DFT results

Q: What does r2SCAN give for the calcium lead oxide CaPbO₃ (space group I4/mcm, no. 140)?
A: The effective mass of electrons is 0.20 m_e.

Q: What does RPBE give for the potassium yttrium sulfide KYS₂ (space group R3̄m, no. 166)?
A: The effective mass of electrons is 0.65 m_e.

Task: estimate the LDA result for the lanthanum iron manganese oxide La₂FeMnO₆ (space group Fm3̄m, no. 225).
Answer: net spin moment 0.56 μB per atom

Q: What does SCAN give for the hafnium titanium germanide HfTiGe₂ (space group Amm2, no. 38) ((001) plane strained biaxially by +3%)?
A: The computed band gap Eg is 0.00 eV.

Task: estimate the PBE+D3(BJ) result for Al₄TeSe₂S (space group P3m1, no. 156) ([11̄00]–[112̄0] shear strain: +2.25%).
Answer: mean nearest-neighbour (NN) spacing 2.465 Å, minimum first-shell distance around S 2.368 Å and longest center-to-vertex distance in the S coordination polyhedron 2.389 Å

Q: What does PBE+D3(BJ) give for the hafnium titanium chloride HfTiCl₈ (space group P2, no. 3)?
A: The unit-cell edge length a is 6.049 Å, the unit-cell edge length b is 7.310 Å, the c-axis lattice parameter is 6.213 Å, the mass per unit volume is 3.241 g/cm3, the mean nearest-neighbour (NN) spacing is 2.317 Å and the lattice parameter β (conventional cell) is 108.0 °.

Q: What does Stillinger-Weber (force field) give for a two-dimensional (2D) nanosheet of Mo₃S₄Se₂ (biaxial in-plane strain ε = -1%)?
A: The frequency of the lowest Γ-point optical mode (negative values denote imaginary frequencies) is 109.3 cm⁻¹.

Q: What does PBEsol+D3(BJ) give for the cerium boride CeB₆ (space group Pm3̄m, no. 221) (uniaxial [111] strain of +0.5%)?
A: The volume is 9.6 A^3/atom.
In experiments on unstrained CeB6 (Pm-3m), the volume is 10.12 Å³/atom (165 K, diffraction).

Task: estimate the r2SCAN result for a two-dimensional (2D) nanosheet of MoSSe (biaxial in-plane strain ε = +4.8%) (remark: without LO-TO splitting).
Answer: top zone-centre optical mode 410 cm⁻¹

Task: estimate the HSE06@PBE result for MgCd₅Se₃Te₃ (space group P3m1, no. 156) (+1% uniaxial deformation along [0001], cell otherwise fixed).
Answer: computed band gap Eg 1.00 eV

Q: What does PBE give for ZnSn₂GeO₄ (space group Cm, no. 8) (remark: doubtful)?
A: The harmonic average of the effective mass of holes over crystal directions is 1.433 m_e.

Task: estimate the SevenNet-l3i5+D3(BJ) (machine-learned potential) result for the magnesium oxide MgO (space group P4₂/mnm, no. 136) (uniaxial [001] strain of -1%).
Answer: total energy per atom referenced to zero strain 0.437 meV/atom and uniaxial stress (tension positive) -1.131 GPa